DFT results

At the r²SCAN+U level, CoNiAc<sub>2</sub>O<sub>6</sub> (P4/mmm) shows a V/N of 12.0 Å³ per atom.

According to r²SCAN, IrNiCo<sub>6</sub> (Fm-3m) has a V/N of 11.4 Å³ per atom.

At the r²SCAN+rVV10 level, KCs<sub>2</sub>As (P4/nmm) shows a V/N of 37.8 Å³ per atom.

According to HSE, TaLuO<sub>4</sub> (Cmc2<sub>1</sub>) has a V/N of 13.1 Å³ per atom. When TaLuO4 (P2/c) is measured, the volume is 11.92 Å³/atom (diffraction).

According to r²SCAN, Al<sub>2</sub>AuPd<sub>2</sub>Sr (Cmmm) has a V/N of 19.2 Å³ per atom.

At the GGA-PBE level, Al<sub>3</sub>Sc<sub>2</sub>C<sub>3</sub>N (P6<sub>3</sub>/mmc) shows a V/N of 11.7 Å³ per atom.

According to r²SCAN+U, Cr<sub>3</sub>F<sub>8</sub> (Pm) has a V/N of 13.8 Å³ per atom.

According to r²SCAN+U, FeSrF<sub>6</sub> (C2/m) has a V/N of 12.8 Å³ per atom.

At the r²SCAN level, CuCs<sub>2</sub>O<sub>2</sub> (P4<sub>2</sub>/mbc) shows a V/N of 23.2 Å³ per atom. When CuCs2O2 (I4/mmm) is measured, the volume is 23.03 Å³/atom (diffraction).

At the r²SCAN level, Au<sub>3</sub>IrLu<sub>2</sub>La<sub>2</sub> (Pm) shows a V/N of 24.2 Å³ per atom.

According to r²SCAN, RbMo3S3 (P63/m) has a V/N of 22.6 Å³ per atom.

At the HSE level, LuCd2NbO6 (R3) shows a V/N of 13.2 Å³ per atom.

According to GGA-PBE, VBiO<sub>4</sub> (Cmcm) has a V/N of 12.8 Å³ per atom. As measured, VBiO4 (Pbcn) has a volume of 13.51 Å³/atom (diffraction).

According to r²SCAN, Mn<sub>4</sub>La<sub>6</sub>P<sub>4</sub>O<sub>7</sub> (P-4m2) has a V/N of 18.3 Å³ per atom.

According to r²SCAN, MoAgNaO<sub>4</sub> (C2/c) has a V/N of 15.4 Å³ per atom.

According to r²SCAN+rVV10, Hg2ZnTe2Cl2 (I212121) has a V/N of 29.2 Å³ per atom.